Computed values

Within DFT (r2SCAN), ZrRuB2 in Pnma is found to have a formation energy from the elements of -0.79 eV per atom.
Within DFT (r2SCAN), cubic Co6RhPt in Fm-3m, no. 225 is found to have a formation energy from the elements of -0.04 eV per atom.
tetragonal Pd3Ge in I4/mcm, no. 140 was studied in DFT (r2SCAN), where its formation energy from the elements equals -0.42 eV per atom.
monoclinic PdPt3Cu6 in P21/m, no. 11 was studied in DFT (r2SCAN), where its formation energy from the elements equals -0.14 eV per atom.
tetragonal Nb2NiPd9 in I4/mmm, no. 139 was studied in DFT (PBEsol), where its formation energy from the elements equals -0.32 eV per atom.
Within DFT (r2SCAN), monoclinic CaSeO4 in C2/c, no. 15 is found to have a formation energy from the elements of -1.50 eV per atom. Measurements on CaSeO4 (phase not stated) find a formation enthalpy of -265.25 kcal/mol, or -1.9171 eV/atom (298 K).
Within DFT (r2SCAN), ilmenite-type TiSnO3 in R-3 is found to have a formation energy from the elements of -2.55 eV per atom.
Within r2SCAN+rVV10, triclinic RhTaMoO7 in P-1, no. 2 is found to have a formation energy from the elements of -2.16 eV per atom.
monoclinic GeO2 in P21/c, no. 14 was studied in hybrid DFT (HSE06), where its formation energy from the elements equals -1.67 eV per atom. Measurements on GeO2 (phase not stated) find a formation enthalpy of -536.8 kJ/mol (298 K).
Within DFT (r2SCAN), rhombohedral Y2Co3Ni in R-3m, no. 166 is found to have a formation energy from the elements of -0.18 eV per atom.
Within DFT (r2SCAN), orthorhombic BaFeTe3 in Cmce, no. 64 is found to have a formation energy from the elements of -0.79 eV per atom.
Within r2SCAN+rVV10, triclinic CoFeC2N6H12S4 in P1, no. 1 is found to have a formation energy from the elements of -0.34 eV per atom.
In2TiOBr4 in P4mm was studied in r2SCAN+rVV10, where its formation energy from the elements equals -1.39 eV per atom.
CuSc3O6 in Imma was studied in DFT (r2SCAN), where its formation energy from the elements equals -3.02 eV per atom.
Within DFT (r2SCAN), PtIr2O6 in Pnnm is found to have a formation energy from the elements of -0.82 eV per atom.
Within DFT (r2SCAN), tetragonal ScTa3 in P4/nmm, no. 129 is found to have a formation energy from the elements of 0.10 eV per atom.
tetragonal TaNi9Ga2 in P4/mmm, no. 123 was studied in DFT (r2SCAN), where its formation energy from the elements equals -0.32 eV per atom.
Within DFT (r2SCAN), orthorhombic V6InSn in Amm2, no. 38 (ISPIN = 1) is found to have a formation energy from the elements of -0.04 eV per atom.
Within DFT (r2SCAN), monoclinic Sc4PtSi4 in C2/m, no. 12 is found to have a formation energy from the elements of -0.99 eV per atom.
Ga(HF2)F2 in Immm was studied in r2SCAN+rVV10, where its formation energy from the elements equals -2.42 eV per atom.
Within r2SCAN+rVV10, triclinic CuAsF5 in P-1, no. 2 is found to have a formation energy from the elements of -2.04 eV per atom.
tetragonal Sc4Ni2In3Si in I4/mmm, no. 139 was studied in DFT (r2SCAN), where its formation energy from the elements equals -0.36 eV per atom.
Within DFT (PBEsol), orthorhombic Ni4SbAs3 in Pmmn, no. 59 is found to have a formation energy from the elements of -0.32 eV per atom.
Within DFT (r2SCAN), cubic YPt in Pm-3m, no. 221 is found to have a formation energy from the elements of -1.27 eV per atom. Measurements on YPt (Pnma) find a formation enthalpy of -208 kJ/mol, or -1.078 eV/atom (powder, direct synthesis calorimetry at 1473 K).